DFT results

[r2SCAN+D4] Ag2In2SeS3 [C2] (remark: doubtful: it includes the strain energy of another functional's geometry): ΔE_f = -0.59 eV atom⁻¹
[MGGAC] rhombohedral As2S2Te [R3m, rhombohedral]: calculated band-gap energy = 1.17 eV
[optB88-vdW] monoclinic LiBiS [P21/m, monoclinic]: mean atomic volume = 25.7 Å^3/atom
[r2SCAN] CaCuGe [P63/mmc] (remark: doubtful: it relaxed to a cell whose proportions differ from the given one's by over 8%): near-Fermi-level density of states (DOS, window half-width ≈ 0.2 eV) = 0.775 states/eV per atom, free-carrier plasma energy averaged over all directions = 5.091 eV, intraband plasma frequency ω_p (E ∥ ab) = 6.009 eV, intraband plasma frequency ω_p (E ∥ c) = 2.353 eV, orientationally averaged ρλ figure of merit = 10.99 10⁻¹⁶ Ω m², ρ_0λ within the basal plane = 8.913 10⁻¹⁶ Ω m²
[rVV10] cubic CdO (cadmium(II) oxide) [Fm-3m, cubic]: mean atomic volume = 13.7 Å^3/atom [experiment: volume = 12.95 Å³/atom (diffraction)]
[r2SCAN] tetragonal ordered Sr0.5Ca0.5O [I41/amd, tetragonal], [110] axis strained by +3%, remaining dimensions unchanged: ΔE vs. the undeformed cell = 7.813 meV per atom, uniaxial normal stress (compression negative) = 5.228 GPa
[PET-OMat-S (machine-learned potential)] cubic ordered Hf0.25Ti0.75C [Pm-3m, cubic]: mean atomic volume = 10.9 Å^3/atom
[BEEF-vdW] monoclinic AlIn2Te2S2 [Cm, monoclinic] (remark: doubtful: it includes the strain energy of another functional's geometry): ΔE_f = -0.44 eV atom⁻¹
[r2SCAN] rhombohedral AlGeTe2 [R-3m, rhombohedral]: calculated band-gap energy = 0.00 eV
[MACE-MPA-0 (machine-learned potential)] orthorhombic Ca2SnSb2 [Immm, orthorhombic]: bulk elastic modulus = 40 GPa
[rev-vdW-DF2] Nb2WB6 [R-3m]: near-Fermi-level density of states (DOS, window half-width ≈ 0.2 eV) = 0.409 states/eV per atom
[DD-RSH-CAM] tetragonal CaTiN2 [I-42d, tetragonal]: calculated lowest direct band-gap energy E_dir = 4.331 eV